Calculations on Au4Cr(110) (I4/m) (9.3-Å-thick slab) with r2SCAN meta-GGA yield a net moment of 0.83 μB per atom.
When Pt3Mn (Pm-3m) is measured, the saturation moment per atom is 1.01 μB. With DFT (PBE), we obtain for L12 Pt3Mn (Pm-3m) a net moment of 1.07 μB per atom.
With DFT (PBE), we obtain for a (001) film of Ru2Al3 (about 14 Å thick, with Co for the outermost Al) a net moment of 0.50 μB per atom.
Calculations on iron palladium(11-20) (R-3m) (9.5-Å-thick slab) with DFT (PBEsol) yield a net moment of 1.65 μB per atom.
With DFT (PBE), we obtain for Mn2PdNi (I4/mmm) (remark: not the ground state) a net moment of 2.18 μB per atom.
With r2SCAN meta-GGA, we obtain for Ir2MnTiBr12 (C2) a net moment of 0.31 μB per atom.
With DFT (PBEsol), we obtain for HgMnCs2F6 (Fm-3m) a net moment of 0.30 μB per atom.
In the lab, SrFeO3 (Pm-3m) shows a saturation moment per atom of 0.7 μB (in a saturating field, 4 K, pulsed-field magnetization along [111]). With DFT (PBEsol), we obtain for cubic perovskite strontium ferrate(IV) a net moment of 0.67 μB per atom.
With DFT (PBEsol), we obtain for the (001) surface of β-FeB (Pnma) (8.0 Å film) a net moment of 0.85 μB per atom.
With r2SCAN meta-GGA, we obtain for strontium iron arsenide(100) (I4/mmm) (6.0-Å-thick slab) a net moment of 1.09 μB per atom.
With DFT-LDA, we obtain for a (110)-oriented film of elemental iron (~14 Å thick, outermost Fe replaced by Ni) a net moment of 1.74 μB per atom.
With DFT (PBE), we obtain for GaAl3Eu (I4mm) a net moment of 1.39 μB per atom.
With BLYP, we obtain for NiPt2Co(110) (Pmmm) (6.4-Å-thick slab) a net moment of 0.86 μB per atom.
Calculations on a two-dimensional (2D) nanosheet of VHfSe4 (C2/m) (1-layer slab) with HSE06 hybrid DFT yield a net moment of 0.21 μB per atom.
Calculations on a two-dimensional (2D) nanosheet of chromium silicon tritelluride (R-3) (thickness of 2 layers) with rev-vdW-DF2 yield a net moment of 0.60 μB per atom.
Calculations on B2 iron rhodium(110) (4.2-Å-thick slab) with DFT (PBEsol) yield a net moment of 2.14 μB per atom.